First-principles data

| Crystal | Symmetry | Method | Result | experimental value |
|---|---|---|---|---|
| monoclinic Ba6Bi3Sb | P21/c | r²SCAN+rVV10 shifted to the HSE06 gap | index of refraction along b at a wavelength of 589 nm 3.58; RI at 589 nm (vibration direction 7° from a) 3.60; refractive index approximately perpendicular to (001) at a wavelength of 589 nm 3.95 | - |
| orthorhombic TaO2Br | Cmcm | r²SCAN+rVV10 | Br quadrupolar coupling constant CQ (absolute value) 195 MHz; highest NQR transition frequency for Br 98.9 MHz | - |
| rhombohedral Li3Mn3RhS8 | R-3m | r²SCAN | μ0M 0.16 T; spin polarization ratio at the Fermi level 38 % | - |
| pyrope garnet Mg3Al2Si3O12 | - | r²SCAN | Pugh's ductility index (B/G) 1.87; vl 9.17 km s⁻¹; transverse elastic wave velocity vt 5.13 km s⁻¹; average sound speed v_avg 5.71 km s⁻¹; Debye temperature 805 K; amorphous limit of the lattice thermal conductivity 2.4 W m-1 K-1 | longitudinal speed of sound 9.12 km/s (pyrope garnet, 298 K), transverse speed of sound 5.02 km/s (pyrope garnet, 298 K), mean speed of sound 5.589 km/s (measured elastic constants), Debye temperature 788 K (pyrope, from elastic constants, from room-temperature mean sound velocity) |
| monoclinic CsYP2O7 | P21/c | r²SCAN shifted to the HSE06 gap | long-wavelength index of refraction 1.58; electronic contribution to the dielectric constant 2.51; refractive index at 589 nm 1.60; birefringence Δn at long wavelengths 0.017; birefringence Δn at 589 nm 0.019; Abbe value 70 | - |
| Ta6Mo5Pt | Immm | r²SCAN | number of electrons in occupied 5d states per Ta atom 3.8; EF-referenced center of mass of the occupied Ta 5d partial DOS -2.42 eV; number of electrons in occupied 4d states per Mo atom 5.4; EF-referenced center of mass of the occupied Mo 4d partial DOS -2.18 eV; number of electrons in occupied 5d states per Pt atom 8.7; EF-referenced center of mass of the occupied Pt 5d partial DOS -4.66 eV | - |
| Ba2In2Sn2P | C2/m | r²SCAN | shortest In–P distance 2.61 angstrom; Sn–Sn nearest-neighbor distance 2.98 angstrom; shortest Ba–P distance 3.13 angstrom | - |
| Ca2Pd4AgAs3 | P-4m2 | r²SCAN | average partial charge on calcium by Bader partitioning 1.46 e; average partial charge on palladium by Bader partitioning -0.43 e; average partial charge on silver by Bader partitioning -0.04 e; average partial charge on arsenic by Bader partitioning -0.39 e | - |
| monoclinic Ba2TiSe4 | P21/m | r²SCAN+rVV10 | shortest Ti–Se distance 2.36 angstrom; shortest Ba–Se distance 3.26 angstrom | - |
| orthorhombic CuPdIrS4 | Imma | r²SCAN | incompressibility 114 GPa | - |
| rhombohedral Y3Fe7Cu2 | R-3m | r²SCAN | DOS at EF 0.72 per eV per atom | - |
| monoclinic Rb3Nd2TmTe6 | C2/m | r²SCAN+rVV10 | electron effective mass along [010] 0.44 m₀; conduction-band effective mass along a 0.44 m₀; electron effective mass perpendicular to the ab plane 0.74 m₀ | - |